Computed values

The neutral point defect V_O in corundum-type Mg4Nb2O9 was studied in r²SCAN, where its change of the net moment by a vacancy equals 0.00 μB. the (130) Cu1 O2 Ti4 surface (Cmcm, no. 63) was studied in the study of adsorption in BEEF-vdW (on RPBE's structures), where its spread of the adsorption energy of H over BEEF-vdW's ensemble equals 0.10 eV. HfZr3TiTcSe12 (P1) was studied in r2SCAN+rVV10, where its energy above competing phases equals 55 meV/atom. Within r²SCAN, the (110) α-Rh2As surface is found to have a work function of 4.73 eV. Within r²SCAN, H1 Ir2 K1 O4 (R-3m, no. 166) is found to have a density of 7.61 g/cm³ and a cohesive energy of 4.47 eV/atom. Within the study of adsorption in HSE06 (starting from r2SCAN's structures), the (0001) surface of YAu3Zn2 (P-3m1) is found to have an adsorption energy of H by HSE06 of 0.15 eV, an adsorption energy of CO by HSE06 of -0.42 eV and an adsorption energy of H less that of CO by HSE06 of 0.57 eV. Within r²SCAN, the (105) Ag1 Al1 Ge2 Sr1 surface (I-4m2, no. 119) is found to have a surface energy of 0.63 J/m2. germanium disulfide (P-3c1, no. 165) was studied in vdW-DF-cx, where its barrier to sliding equals 0.26 meV/Å² and its barrier to sliding, at the harder gap if there are two equals 0.26 meV/Å². Hg15 Se2 (P-3m1, no. 164) was studied in r2SCAN+rVV10, where its volume equals 27.0 Å³/atom. Within r2SCAN+rVV10, Ag2 O11 Ta4 (R-3c, no. 167) is found to have a density of 9.08 g/cm³, an energy above competing phases of -4 meV/atom and a cohesive energy of 6.82 eV/atom. Within r²SCAN, Ge2 Hf1 O6 (P4_2/mnm, no. 136) is found to have an electronic permittivity of 4.25, a lowest optical vibration at Γ of 73 cm⁻¹ and a highest vibration at Γ, with the longitudinal shift of 853 cm⁻¹. F6 Hf1 Sr1 (Fm-3m, no. 225) was studied in HSEsol, where its volume equals 21.1 Å³/atom. Experiment gives F6 Hf1 Sr1 (P21/c) a volume of 15.94 Å³/atom (293 K, diffraction). Within HSE06, Ca4 F30 Ge4 Sn1 Ti1 (R-3, no. 148) is found to have a theoretical band gap of 4.49 eV. Within r²SCAN, the (10-14) Cr2 Tc2 Ti3 surface (R-3m, no. 166) is found to have a work function of 4.09 eV. Within r²SCAN, RhTaO4 (I41md) is found to have an electron self-trapping energy of 0.17 eV and a depth of the self-trapped electron's level of 0.78 eV. In5 S11 Sc6 (P-3m1, no. 164) was studied in r2SCAN+rVV10, where its volume equals 21.7 Å³/atom. Within r²SCAN, C1 Li1 Zn1 (P-3m1, no. 164) is found to have a density of 3.51 g/cm³, an energy above competing phases of 68 meV/atom, a cohesive energy of 3.63 eV/atom and a states at Fermi level of 0.29 per eV per atom. lithium dihydrogen arsenate (C2, no. 5) was studied in r2SCAN+D4, where its magnetic moment equals 0.00 μB/atom. As2 Ca1 O6 (P-31m, no. 162) was studied in SCAN, where its volume equals 11.4 Å³/atom. Within r²SCAN, Al1 Pd40 Sc7 Sn8 (I4/mmm, no. 139) is found to have a magnetic moment of 0.00 μB/atom. BaLa11 (P-3m1) was studied in r2SCAN+rVV10, where its volume equals 38.3 Å³/atom. Within r²SCAN, ditantalum boride (I4/m, no. 87) is found to have a formation energy of -0.59 eV/atom. magnesium pyrosulfate (P-1, no. 2) was studied in r²SCAN, where its formation energy equals -1.79 eV/atom. the (010) Cs8 Hf1 Mo6 O24 surface (C2/m, no. 12) was studied in r²SCAN, where its surface energy equals 0.23 J/m2. The (02-21) surface of MgTi6Ru7 (R-3) was studied in r²SCAN, where its work function equals 3.96 eV. The neutral point defect V_Nb in monoclinic strontium metaniobate was studied in r²SCAN, where its change of the net moment by a vacancy equals 1 μB. Within r²SCAN, Hf1 N2 Ra1 (Pna2_1, no. 33) is found to have a bulk modulus of 83 GPa. Ru2ZrAl (Fm-3m) was studied in r²SCAN, where its mean surface energy of the equilibrium shape equals 2.30 J/m², its flatness of the equilibrium shape equals 1, its elongation of the equilibrium shape equals 1, its sphericity of the equilibrium shape equals 0.96 and its formation energy of a 5 nm particle equals -0.464 eV per atom. Within r²SCAN, Ba1 Ca1 Co2 Si2 (Pmma, no. 51) is found to have a shear modulus of 24 GPa and a Young's modulus of 57 GPa. Al on Ti's site in CsTlTi2O5 (Cm) was studied in r2SCAN, against HSE06's band edges, where its defect's acceptor level, above the valence-band top equals 1.31 eV and its defect's deepest level, from the nearer band edge equals 1.31 eV. CuMgZnTe3 (C2/m) was studied in r2SCAN+rVV10, where its volume equals 28.4 Å³/atom. NaLi2Sb (Fm-3m) was studied in the study of doping limits (r2SCAN+rVV10, against HSE06's band edges), where its p-type doping limit above the valence-band top equals -0.91 eV and its n-type doping limit below the conduction-band bottom equals 0.18 eV.